In6P3As2Sb (P-4m2), at p = 8 GPa | HSE06 | calculated smallest valence-to-conduction band gap at the same k-point: 1.200 eV
cubic GaN | PBEsol | K_0: 188 GPa; vs expt.: GaN (hexagonal, P63mc): bulk modulus = 210 GPa (Voigt average of measured single-crystal stiffnesses)
ordered MoS1.75Se0.25 (Cm) | GFN1-xTB (tight binding) (remark: doubtful: it relaxed to a cell whose proportions differ from the given one's by over 8%) | hole effective mass (harmonic mean over directions): 1.235 m0
SnGe2Si3N8 (C2) | PET-OMAD-S (machine-learned potential) | mean atomic volume: 11.0 Å3/atom
β-Si3N4, +0.75% isotropic strain within the (11-20) plane | GFN1-xTB (tight binding) | mean atomic volume: 11.4 Å3/atom; vs expt.: unstrained Si3N4 (P63/m): volume = 10.42 Å³/atom (diffraction)
SnSiGe2O8 (P-1) | r2SCAN | lattice parameter along the a axis: 4.461 Å | cell length b: 5.293 Å | unit cell dimension c: 5.295 Å | ρ: 6.062 g/cm^3 | mean distance to the closest neighbouring atom: 1.841 Å | minimum first-shell coordination distance d_min of Si: 1.783 Å
Sc6InAlN8 (Pmmm), uniaxial strain ∥ [100]: +1.5% | PET-OMat-S+D3(BJ) (machine-learned potential) | mean atomic volume: 11.2 Å3/atom
Sb2STe2, 2D sheet, ε_biax = +0.75% in plane | PBEsol (remark: doubtful) | electron affinity: 4.98 eV